Calculations on ordered In0.5Al0.5N [No. 25] with DFT-LDA yield a calculated electronic band gap of 1.1 eV. Experimentally, In0.5Al0.5N (alloy, wurtzite, P63mc) has an optical gap of 2.56 eV (film, sputtered on sapphire, degenerate n-type 10^20-10^21 cm-3, Burstein-Moss shifted).
With GGA-PBEsol, we obtain for AlNiHf4 [No. 97] a volume of 18 A^3/atom.
Calculations on NbTiSr2O6 [No. 87] with HSEsol yield an electronic density of states near the Fermi level (within about 0.2 eV) of 0.188 states/eV per atom.
With AM05, we obtain for Cs3SeO4H [No. 215] a bulk modulus B of 17 GPa.
Calculations on TaLaCa2O6 [No. 148] with GGA-PBEsol yield a hole conductivity effective mass (directional harmonic mean) of 2.749 m0, a G_VRH of 63.00 GPa, a VRH Young's modulus of 163.2 GPa, an elastic constant C11 of 246.6 GPa and an elastic constant C12 of 114.3 GPa.
With DD-PBE0, we obtain for Cs4InF5 [I4] a calculated electronic band gap of 6.1 eV.
Calculations on TlBiS2 [R3m] with GW (G0W0@HSE06) yield a calculated electronic band gap of 1.2 eV. Measurements on TlBiS2 (R-3m) find a band gap of 0.4 eV.
Calculations on MgGa2SiN4 [I-42m] (+3% biaxial strain in the (001) plane) with GW (G0W0@r2SCAN) yield a calculated minimum vertical band gap of 4.340 eV.
Calculations on BiTl2YSeS3 [No. 6] with r²SCAN yield a volume of 28 A^3/atom.
Calculations on Ti2ZrO6 [No. 8] with GGA-PBEsol yield a lowest q = 0 optical phonon frequency ν_opt (minus sign if imaginary) of 102.9 cm⁻¹, a ⟨ε_∞⟩ of 5.928 and a mean long-wavelength refractive index of 2.435.
With WC, we obtain for Cu3K3P2 [No. 166] a lowest q = 0 optical phonon frequency ν_opt (minus sign if imaginary) of 86.31 cm⁻¹.
Calculations on AuAg2Pd3O6 [No. 10] with MACE-MPA-0 (machine-learned potential) yield a polycrystalline transverse sound velocity of 1.933 km/s and a θ_D from the mean sound velocity of 269.7 K.
Calculations on Ca2ZnPAs [Cmc21] with GGA-PBEsol (remark: doubtful) yield a ⟨ε_∞⟩ of 10.44 and a mean long-wavelength refractive index of 3.231.
With RS-DDH, we obtain for ordered CdSe0.5Te0.5 [No. 122] (P = 0.5 GPa) a calculated electronic band gap of 1.4 eV.
With GW (G0W0@HSE06), we obtain for AlSc3O6 [No. 164] a calculated minimum vertical band gap of 5.760 eV.
Calculations on In3NAs2 [P3m1] (+1% biaxial strain in the (10-10) plane) with MS0 yield a volume of 24 A^3/atom.
Calculations on AuGeAs2 [No. 12] ((100) in-plane biaxial strain of +3%) with r²SCAN yield a unit-cell edge length a of 11.27 Å, a unit-cell parameter b of 3.772 Å, a cell parameter along the c axis of 4.270 Å, a mass per unit volume of 8.189 g/cm^3, a mean nearest-neighbour distance of 2.570 Å and a minimum distance from Au to its nearest neighbors of 2.528 Å.
With DFT-LDA, we obtain for Pb3S2Se [No. 15] ((001) in-plane biaxial strain of -2.4%) a calculated electronic band gap of 0.0 eV.
With GGA-PBEsol, we obtain for Hf2ZrNi4Sb4 [I-42m] a formation energy per atom of -0.6 eV/atom.
With MS1, we obtain for calcite lutetium borate a volume of 11 A^3/atom. In experiments on it, the volume is 11.31 Å³/atom (diffraction).
With PBEsol+D3(BJ)+U, we obtain for Cd4SSeTe2 [I-42m] a volume of 29 A^3/atom.
Calculations on ordered In0.4Al0.6N [No. 166] (uniaxially strained by +2% along [11-20]) with PET-OMAD-S (machine-learned potential) yield a lattice thermal conductivity (κ_xx + κ_yy + κ_zz)/3 at room temperature of 8.005 W/m·K, a phonon thermal conductivity κ_ph in the plane normal to c at room temperature of 9.117 W/m·K, a κ_ph ∥ c at room temperature of 5.782 W/m·K and a lattice thermal conductivity (κ_xx + κ_yy + κ_zz)/3 at room temperature with one isotope per element of 8.011 W/m·K.
With PET-OMAD-S (machine-learned potential), we obtain for Zn2AuZr [No. 216] an isotropic aggregate V_P of 3.873 km/s, a polycrystalline transverse sound velocity of 1.502 km/s and a θ_D from the mean sound velocity of 198.9 K.
Calculations on Sn2Ag [No. 225] with GGA-PBEsol yield a volume of 25 A^3/atom.